Calculated properties

Within DFT (r2SCAN), Mg2SiO4 (Fd-3m) is found to have a calculated band-gap energy of 5.96 eV. Measurements on Mg2SiO4 (forsterite, Pnma) find a band gap of 7.8 eV. Ba2GdNbO6 (I4/m) was studied in DFT (r2SCAN), where its calculated band-gap energy equals 3.41 eV. Within r2SCAN+rVV10, P₂S₆V (P1) is found to have a calculated band-gap energy of 0.38 eV. F₁₂SrV₂ (P4̄m2) was studied in r2SCAN+rVV10, where its calculated band-gap energy equals 3.31 eV. Within r2SCAN+U, Nb₃O₂₄P₆V (P1) is found to have a calculated band-gap energy of 1.52 eV. Within DFT (r2SCAN), Cs2LiY(BH4)6 (Fm-3) is found to have a calculated band-gap energy of 5.44 eV. Cs2TiGe3O9 (P63/m) was studied in DFT (r2SCAN), where its calculated band-gap energy equals 3.64 eV. Within DFT (r2SCAN), NdOPZn (R3̄m) (remark: 4f levels left out) is found to have a calculated band-gap energy of 1.49 eV. NbO₄Sc (Pnc2) was studied in DFT (r2SCAN), where its calculated band-gap energy equals 3.82 eV. Measurements on NbO4Sc (P2/c) find an optical gap of 4.8 eV (from a fit with excitons, not a Tauc plot, at room temperature, by diffuse reflectance, on a powder). Within r2SCAN+rVV10, (H3O)CdCl3 (Pnma) is found to have a calculated band-gap energy of 4.14 eV. TiNb3O6 (R-3) was studied in r2SCAN+U, where its calculated band-gap energy equals 0.76 eV. Cl₅Cs₂Dy (Pnma) was studied in r2SCAN+rVV10 (remark: 4f levels left out), where its calculated band-gap energy equals 5.28 eV. PbZr3O4F6 (Fm-3m) was studied in DFT (r2SCAN), where its calculated band-gap energy equals 3.30 eV. Within r2SCAN+rVV10, KS₂Y (R3̄m) is found to have a calculated band-gap energy of 2.67 eV. In experiments on KS2Y (R-3m), the band gap is 4.01 eV (doped, band edge in photoluminescence excitation). AlC₄Ti₃ (Pm3̄m) was studied in DFT (r2SCAN), where its calculated band-gap energy equals 0.00 eV. Ca₂F₆Ni (P4₂/mnm) was studied in r2SCAN+U, where its calculated band-gap energy equals 5.45 eV. Mg₂O₃V (Immm) was studied in r2SCAN+U, where its calculated band-gap energy equals 2.56 eV. Within DFT (r2SCAN), wurtz-kesterite Li₂S₄SnZn is found to have a calculated band-gap energy of 2.73 eV. In the lab, it shows a band gap of 2.87 eV (powder, diffuse reflectance). Al₂S₂Te (I4₁md) was studied in r2SCAN+rVV10, where its calculated band-gap energy equals 3.08 eV. Within r2SCAN+rVV10, PbRb₂Te₆Th₂ (C2/m) is found to have a calculated band-gap energy of 2.18 eV. Within r2SCAN+rVV10, Ba₄OPSb (I4mm) is found to have a calculated band-gap energy of 0.91 eV. MoO₅Sr₂ (P1) was studied in DFT (r2SCAN), where its calculated band-gap energy equals 2.17 eV. Br₂F₁₀Ge (P2₁/c) was studied in r2SCAN+rVV10, where its calculated band-gap energy equals 3.56 eV. Ag₂GeHgTe₄ (I4̄) was studied in r2SCAN+rVV10, where its calculated band-gap energy equals 0.10 eV.